Simulation summary

Within DFT-r2SCAN, a neutral interstitial H atom in Au<sub>2</sub>O<sub>3</sub> (#43) (30-atom cell) is found to have a computed widest gap near the Fermi level of 1.009 eV and a computed gap between filled and empty levels of 0.000 eV.
The neutral Ga self-interstitial in GaBBi<sub>2</sub> (#156) (36-atom cell, from the pure elements) was studied in DFT-r2SCAN (remark: doubtful: it includes the strain energy of another functional's geometry), where its formation energy equals 1.51 eV.
Within DFT-PBE, ordered Hg<sub>0.125</sub>Zn<sub>0.875</sub>Se (#6) is found to have a mean electron effective mass of 0.07 electron masses.
The (0001) facet of beta-Si<sub>3</sub>N<sub>4</sub> (5.8 Å film) was studied in DFT-PBEsol, where its electron affinity equals 3.89 eV. In experiments on Si3N4 (amorphous), the electron affinity is 2.1 eV.
Cs<sub>4</sub>PF (#31) was studied in DFT-PBEsol, where its formation energy equals -1.00 eV per atom.
Within DFT-r2SCAN, the (001) surface of diamond cubic Si (Fd-3m) (5.4 Å film, hydrogen-capped) is found to have an ionization potential of 5.56 eV.
An atomically thin sheet of SnPbGeTe<sub>4</sub> (#160) (2 layers) was studied in DFT (LDA) (remark: doubtful), where its work function equals 5.43 eV.
Within PBE+D3(BJ), I-WCu<sub>2</sub>S<sub>4</sub> is found to have a lattice constant a of 5.395 Å, a lattice constant c of 9.812 Å, a density of 5.108 g/cm³, a mean distance to the nearest neighbour of 2.260 Å and a mean spacing of the layers of 4.906 Å. As measured, it has a = 5.444, c = 10.069 Å (powder XRD).
Within DFT-PBEsol, a N dopant on an O site (site 3 of 3) in ordered Mg<sub>0.4</sub>Zn<sub>0.6</sub>O (#44) (20% N) (remark: doubtful: the moment doesn't fit the electron count, so bands are partly filled on this k-mesh) is found to have a computed widest gap near the Fermi level of 0.639 eV and a computed gap between filled and empty levels of 0.000 eV. In experiments on Mg0.4Zn0.6O (alloy, wurtzite, P63mc), the optical gap is 4.35 eV (film, 298 K, approximate, excitonic absorption edge, barrier layers, optical transmittance).
A film with its surfaces parallel to the (110) planes of CoFe (about 10 Å thick, with Ti for the outermost Co) was studied in WC (remark: doubtful), where its density of states within about 0.2 eV of the Fermi level equals 1.071 states/eV per atom, its spin polarisation near the Fermi level equals -39.70 % and its largest spin moment on one atom equals 2.643 μB.
Within DFT-PBEsol, the (001) facet of TiGe<sub>2</sub>O<sub>6</sub> (#5) (5.8 Å film) is found to have a mean distance to the nearest neighbour of 1.744 Å, a distance between the film's outermost nuclei of 2.929 Å and a shortest distance between two atoms of 1.716 Å.
ordered PtSSe<sub>0.5</sub>Te<sub>0.5</sub> (#156) was studied in DFT-PBE (remark: doubtful: it includes the strain energy of another functional's geometry), where its formation energy equals -0.30 eV per atom.
Within GFN1-xTB (tight binding), the neutral Ge self-interstitial in ordered Si<sub>0.5</sub>Ge<sub>0.5</sub> (#11) (under +2% of biaxial strain in the (001) plane ({110} on the underlying cubic axes), 64-atom cell) is found to have a computed gap between filled and empty levels of 0.000 eV.
A P dopant on an O site (site 6 of 6) in ordered In<sub>0.5</sub>Ga<sub>1.5</sub>O<sub>3</sub> (#8) (1 in 18) was studied in optB88-vdW (remark: doubtful: it includes the strain energy of another functional's geometry), where its substitution energy equals 5.20 eV.
Within rigid-ion Morse (force field), TiZr<sub>2</sub>Sc<sub>4</sub>O<sub>12</sub> (#148) is found to have a shear modulus (Hill average) of 109.5 GPa, a Young's modulus (Hill average) of 282.0 GPa, an elastic constant C11 of 388.8 GPa, an elastic constant C12 of 160.5 GPa, an elastic constant C13 of 157.1 GPa and an elastic constant C33 of 286.8 GPa.
The (100) facet of ordered Hf<sub>0.5</sub>Ti<sub>0.5</sub>GeSi (#5) (6.6 Å film) was studied in RPBE, where its work function equals 3.86 eV.